According to HSE06, Ta6AlSn [Pm-3] has a computed energy band gap of 0.00 eV.

According to HSE06, orthorhombic Bi2GeO5 [Cmc2_1, No. 36] (under biaxial strain of -0.75% in the (100) plane) has a computed energy band gap of 3.82 eV. In the lab, Bi2GeO5 (orthorhombic, Cmc21) shows an optical gap of 3.35 eV (powder, nanostructure, from absorption edge near 370 nm, nanosheet microflowers, UV-vis diffuse reflectance).

According to MN12-SX, 4H hexagonal silver (under biaxial strain of -1% in the (0001) plane) has a computed energy band gap of 0.00 eV. Experimentally, unstrained Ag (Fm-3m) has a band gap of 0 eV (a metal, no gap).

At the LDA level, orthorhombic In6PAs5 [C222, No. 21] shows a computed energy band gap of 0.00 eV.